Computed values

crystal	space group	system	experiment	method	remark	highest zone-center phonon frequency [cm⁻¹]
cadmium bromide (CdBr2)	-	2D slab, in-plane strain: +1.5%, biaxial	-	r2SCAN meta-GGA	without LO-TO splitting	174
CrTeO6	P4/mbm	-	-	PET-OMat-S (machine-learned potential)	without LO-TO splitting	809
rock-salt SnSb	Fm-3m	+2.4% biaxial strain in the (001) plane	-	PBE+D3(BJ)	without LO-TO splitting	109
titanium cobalt nickel silicide (Ti2CoNiSi2)	Amm2	-	-	MACE-MPA-0 (machine-learned potential)	without LO-TO splitting	416
vanadium carbide (VC)	P-6m2	biaxially strained by +1% in the (0001) plane	-	r2SCAN meta-GGA	without LO-TO splitting	507
lanthanum bismuth telluride (LaBiTe3)	Cmcm	-	-	MACE-MPA-0 (machine-learned potential)	without LO-TO splitting	144
SiGe	I-4m2	+1% strain applied along the [110] axis	Si0.5Ge0.5 (diamond-type random alloy, Fd-3m): highest zone-centre phonon = 490 cm⁻¹ (film, 300 K, Raman scattering)	GFN1-xTB (tight binding)	without LO-TO splitting	431
barium calcium niobium oxide (BaCaNb2O6)	P4/mmm	-	-	SevenNet-l3i5 (machine-learned potential)	without LO-TO splitting	623